{"formula": "graphite (C)", "sg": "P63/mmc", "case": "two-dimensional (2D) nanosheet, 5 layers thick", "xc": "rev-vdW-DF2", "remark": "doubtful", "work function [eV]": 4.46, "lab value": "C (graphene monolayer, P63/mmc): work function 4.47 eV (monolayer, UPS)"}
{"formula": "Cu", "case": "(111) face, thickness t = 12.4 Å", "xc": "PBEsol", "work function [eV]": 4.97, "lab value": "work function 4.86 eV (single crystal, (111) face, photoelectric)"}
{"formula": "InCr2FeO4Cl4", "case": "sheet", "xc": "RPBE", "remark": "not the ground state; doubtful", "work function [eV]": 5.91}
{"formula": "In2AsBi", "sg": "P4mm", "case": "sheet, 3 layers", "xc": "r2SCAN", "remark": "doubtful", "work function [eV]": 4.25}
{"formula": "Hf3C2N", "case": "(001)-oriented film, ≈14 Å thick, C → P substitution at the outermost C sites", "xc": "optB88-vdW", "work function [eV]": 4.59}
{"formula": "anti-CdI2-type Ag2F", "case": "(11-20) face, thickness t = 6.1 Å", "xc": "PBE", "work function [eV]": 4.71}
{"formula": "WHfO4", "sg": "P21", "case": "(001) face, thickness t = 15.6 Å", "xc": "PBE", "work function [eV]": 2.73}
{"formula": "AlNi", "case": "(110)-oriented film, ≈12 Å thick, Al → Si substitution at the outermost Al sites", "xc": "r2SCAN", "work function [eV]": 4.99}